Computed values

[LAK] TlTaS3 (Pnma), (010) surface, 7.1 Å film: computed direct band gap = 2.489 eV; vs experimental value: bulk TlTaS3 (chain structure of edge-sharing double octahedra, Pnma): band gap = 0.78 eV (powder, optical measurement)
[LDA] indium(I) iodide (InI) (No. 63): computed direct band gap = 1.139 eV
[HSE06@PBE] Be2MgAs2 (No. 164), (11-20) face, 7.5 Å film: computed direct band gap = 1.728 eV
[HSE] HfSiO4 (F-43m), (110) surface, 5.9 Å film: computed direct band gap = 6.133 eV
[GGA-PBEsol] hafnia (HfO2) (No. 61), (001) face, 5.1 Å film: computed direct band gap = 3.210 eV; vs experimental value: bulk HfO2 (monoclinic, P21/c): smallest direct gap = 5.61 eV (powder, 300 K, diffuse reflectance)
[HSE06@PBE] 2H-tungsten disulphide, two-dimensional (2D) nanosheet, 2 layers: computed direct band gap = 2.380 eV; vs experimental value: bulk WS2 (P63/mmc): smallest direct gap = 1.97 eV (spectroscopic ellipsometry)
[HSE06@PBE] PtHfS4 (No. 10) (remark: doubtful: the cell's symmetry or starting geometry may have kept it from a lower structure): computed direct band gap = 1.910 eV
[PBE+D3(BJ)] GeSi2C2Sn (No. 156), (11-20) face, 7.1 Å film (remark: doubtful: the gap is so narrow that the bands may be crossed or inverted): computed direct band gap = 0.142 eV
[GGA-PBE] AlN, (10-10) film, about 8 Å thick: computed direct band gap = 2.662 eV
[PBE0@PBE] chalcopyrite MgSiN2 (I-42d), (110) surface, 9.8 Å film: computed direct band gap = 4.873 eV; vs experimental value: MgSiN2 (Pna21): smallest direct gap = 6.35 eV (film, optical transmittance)
[PBE0@PBE] Ga2SeS (No. 8), two-dimensional (2D) nanosheet, 4 layers: computed direct band gap = 2.760 eV
[BLYP] tin monophosphide (SnP) (No. 164), (11-20) face, 6.2 Å film (remark: doubtful: the gap is so narrow that the bands may be crossed or inverted): computed direct band gap = 0.044 eV
[HSE06@PBE] GaInSeTe (No. 156), two-dimensional (2D) nanosheet, 3 layers: computed direct band gap = 1.414 eV
[LDA] SbGaSe2Te (R3m), sheet, 1 layer (remark: doubtful: the gap is so narrow that the bands may be crossed or inverted): computed direct band gap = 0.899 eV
[GGA-PBE] karrooite (MgTi2O5) (Cmcm): computed direct band gap = 2.945 eV; vs experimental value: band gap = 3.6 eV (298 K)
[PBE0@PBE] BaClBr (P4/nmm): computed direct band gap = 6.353 eV
[GGA-PBEsol] mohite (dicopper tin trisulfide), (010) face, 17.1 Å film (remark: doubtful: the gap is so narrow that the bands may be crossed or inverted): computed direct band gap = 0.049 eV
[HSE06@PBE] rhombohedral sodium niobium oxide (No. 161), (11-20) face, 10.8 Å film: computed direct band gap = 4.562 eV; vs experimental value: bulk NaNbO3 (Pbcm): smallest direct gap = 4.45 eV (295 K, spectroscopic ellipsometry)
[LDA (VWN)] indium(I) bromide (InBr) (No. 63): computed direct band gap = 1.162 eV; vs experimental value: smallest direct gap = 2.33 eV (2 K, polarised reflection)
[HSEsol] BaLi4N2 (No. 141): computed direct band gap = 1.882 eV
[HSE06@PBE] hexagonal cadmium telluride, (10-10) face, 8.1 Å film: computed direct band gap = 2.012 eV; vs experimental value: CdTe (P63mc): band gap = 1.47 eV (film, UV-Vis absorption)
[HSE06+D3(BJ)-ATM] Ga5P2As2Sb (No. 44), (100) face, 8.0 Å film: computed direct band gap = 1.469 eV
[GGA-PBE] NaSbSSe (No. 160): computed direct band gap = 1.136 eV
[HSE] CdZn2SSe2 (P3m1), (11-20) surface, 10.1 Å film: computed direct band gap = 2.789 eV
[HSE06@PBE] AlGaIn2P4 (No. 156), (11-20) face, 6.1 Å film: computed direct band gap = 1.863 eV
[LDA] SnF4 (I4/mmm), sheet, 4 layers: computed direct band gap = 3.537 eV
[r²SCAN] α-quartz silicon dioxide, (0001) face, 5.5 Å film: computed direct band gap = 4.147 eV; vs experimental value: bulk SiO2 (P42/mnm): optical gap = 8.75 eV (single crystal, 290 K, optical absorption threshold)
[HSE06@PBE] orthorhombic CaCl2 (Pnnm), (010) surface, 19.2 Å film: computed direct band gap = 6.888 eV; vs experimental value: bulk CaCl2 (Pnnm): band gap = 10.5 eV (single crystal, XPS and quantum yield)
[HSE06@PBE] In2GaP2As (Imm2), (010) surface, 6.1 Å film: computed direct band gap = 1.407 eV
[RPBE] scheelite-type bismuth(III) arsenate, (001) face, 5.9 Å film: computed direct band gap = 2.751 eV
[GGA-PBE] SnSi2C3 (Imm2), (100) surface, 6.5 Å film: computed direct band gap = 0.792 eV
[GGA-PBE] In5AlAs6 (No. 8), (010) face, 12.7 Å film: computed direct band gap = 0.788 eV